Simulation summary

## niobium diphosphide (C2/m, monoclinic), biaxially strained by +2% in the (001) plane
r2SCAN meta-GGA results
atomic volume: 16.5 A^3/atom

## SbNS₂F₆ (C2/m, monoclinic)
r²SCAN+D3(BJ) results
remark: doubtful: two programs disagree under rev-vdW-DF2
atomic volume: 16.1 A^3/atom

## V₂Se₅ (P2₁/m, monoclinic)
r²SCAN+D3(BJ) results
atomic volume: 23.0 A^3/atom

## CsCdBiBr6 (P-31c)
DFT (PBEsol) results
atomic volume: 40.5 A^3/atom

## La6CoSn2 (P-62m), +1.5% biaxial strain in the (0001) plane
DFT (PBEsol) results
atomic volume: 29.3 A^3/atom

## C₁₈H₁₀Cl₂N₂O₄ (P2₁/c, monoclinic)
PET-OMat-S+D3(BJ) (machine-learned potential) results
atomic volume: 10.2 A^3/atom
measured: volume 10.73 Å³/atom (300 K, diffraction)

## Ti₂FeIr₂CuGa₂ (P-4m2, tetragonal)
BEEF-vdW results
atomic volume: 14.1 A^3/atom

## NaLaNiCuAs2 (P-6m2), +0.8% biaxial strain in the (0001) plane
r2SCAN meta-GGA results
atomic volume: 20.5 A^3/atom

## Pt₅NiGe₃ (Amm2, orthorhombic), at 12 gigapascals
SevenNet-l3i5 (machine-learned potential) results
atomic volume: 14.4 A^3/atom

## C₇H₄BrNO (P2₁, monoclinic)
r²SCAN+D3(BJ)-ATM results
atomic volume: 11.6 A^3/atom
measured: volume 11.71 Å³/atom (100 K, diffraction)

## Be₂Hf (P6/mmm, hexagonal), +2.25% [11-20] uniaxial strain
DFT-LDA results
atomic volume: 12.7 A^3/atom

## TiMnAu6 (C2/m)
PET-OMat-S (machine-learned potential) results
atomic volume: 17.2 A^3/atom